{"formula": "LiMn2(PO4)2", "sg": "P21", "xc": "hybrid DFT (HSE06)", "computed band gap [eV]": 0.9}
{"formula": "Ca3WO6", "sg": "C2/m", "xc": "hybrid DFT (HSE06)", "computed band gap [eV]": 4.6, "expt.": "Ca3WO6 (P21/c): band gap 3.6 eV (powder, diffuse reflectance)"}